Formula & Space group & System & Theory & V/N [Å³ per atom] & measured \\
\hline
cubic Rb2Se & - & -1.5% biaxial strain parallel to (001) & revTPSS & 43 & unstrained Rb2Se (Fm-3m): volume = 42.97 Å³/atom (diffraction) \\
rock-salt TaC & Fm-3m & at 5 GPa & DFT (PBEsol) & 11 & TaC (Fm-3m) at ambient pressure: volume = 11.04 Å³/atom (diffraction) \\